Al2S3 (R-3c), at 4 GPa | hybrid DFT (HSE06) | average volume per atom 16.5 Å3/atom
cubic dimagnesium germanide | DFT-LDA | average volume per atom 20.7 Å3/atom
cadmium carbodiimide (R$\bar{3}$m) | DFT (r2SCAN) | average volume per atom 13.3 Å3/atom; vs experiment: volume = 13.10 Å³/atom (diffraction)
W2SO5 (P4mm), +1% biaxial strain in the (110) plane | MACE-MPA-0 (machine-learned potential) (remark: doubtful: it relaxed to a cell whose proportions differ from the given one's by over 8%) | average volume per atom 23.1 Å3/atom